Calculated properties

When YFeCo2 [R-3m] is calculated with r²SCAN+SOC, the spin magnetisation is 0.95 T.
We ran r²SCAN+SOC on Ni7Ir [Fm-3m] and found that its spin magnetisation is 0.81 T.
We ran r²SCAN+SOC on ZrFe5Al7 [Imm2] and found that its spin magnetisation is 0.65 T.
We ran r²SCAN+SOC on Fe2TaS3 [P2_1/m] and found that its spin magnetisation is 0.53 T.
We ran r²SCAN+SOC on CrMn6Ge6 [P6/mmm] and found that its spin magnetisation is 0.63 T.
We ran r²SCAN+SOC on HfMoCo4 [F-43m] and found that its spin magnetisation is 1.10 T.
We ran r²SCAN+SOC on TiCrB4 [Immm] and found that its spin magnetisation is 0.43 T.
We ran r²SCAN+SOC on Nb2FePd [P4/mmm] and found that its spin magnetisation is 0.28 T.
When YCo3C [Pm-3m] is calculated with r²SCAN+SOC, the spin magnetisation is 0.69 T.
When KVO(AsO4) [Pna2_1] is calculated with r²SCAN+SOC, the spin magnetisation is 0.10 T.
We ran r²SCAN+SOC on Ti5VGa3 [P63/mcm] and found that its spin magnetisation is 0.13 T.
When Ca2GdBiO6 [R3] is calculated with r²SCAN+SOC, the spin magnetisation is 0.56 T.
We ran r²SCAN+SOC on TaFe4Ga [F-43m] and found that its spin magnetisation is 1.16 T.
When Ta2VRu [Fm-3m] is calculated with r²SCAN+SOC, the spin magnetisation is 0.15 T.
When Zr2Fe3Ga4 [Fmmm] is calculated with r²SCAN+SOC, the spin magnetisation is 0.44 T.
We ran r²SCAN+SOC on YFe2Si2B [P4/mmm] and found that its spin magnetisation is 0.48 T.
We ran r²SCAN+SOC on Fr2RbGdF6 [Fm-3m] and found that its spin magnetisation is 0.35 T.
When ScFe3Co8Ga4 [R-3m] is calculated with r²SCAN+SOC, the spin magnetisation is 0.98 T.
When Rb3(O2)F2 [Immm] is calculated with r²SCAN+SOC, the spin magnetisation is 0.08 T.
We ran r²SCAN+SOC on Sc6MnZn5 [Immm] and found that its spin magnetisation is 0.16 T.
When spinel MgTi2S4 [Fd-3m] is calculated with r²SCAN+SOC, the spin magnetisation is 0.17 T.
When MgNbMoO6 [P4_2nm] is calculated with r²SCAN+SOC, the spin magnetisation is 0.12 T.
When L12 Mn3Sb [Pm-3m] is calculated with r²SCAN+SOC, the spin magnetisation is 0.57 T.
We ran r²SCAN+SOC on Ti3Co2Ga [P4/mmm] and found that its spin magnetisation is 0.39 T.
We ran r²SCAN+SOC on Ag5ZnF8 [I-4] and found that its spin magnetisation is 0.06 T.
We ran r²SCAN+SOC on Sc2Co3Pd [P63/mmc] and found that its spin magnetisation is 0.44 T.
We ran r²SCAN+SOC on Fe2IrSi [F-43m] and found that its spin magnetisation is 1.25 T.
We ran r²SCAN+SOC on Co7Ni [Fm-3m] and found that its spin magnetisation is 1.85 T.
When Fe2Zn [Cmcm] is calculated with r²SCAN+SOC, the spin magnetisation is 1.58 T.
Experimentally, CrFeCoGa (F-43m) has a saturation moment per atom of 0.5175 μB (cubic quaternary Heusler, LiMgPdSn type, 8 K, magnetisation isotherm). When quaternary Heusler CrFeCoGa [F-43m] is calculated with r²SCAN+SOC, the spin magnetisation is 0.48 T.
When Cs2KTiF6 [Immm] is calculated with r²SCAN+SOC, the spin magnetisation is 0.06 T.
When RbGdF4 [P4/mmm] is calculated with r²SCAN+SOC, the spin magnetisation is 0.81 T.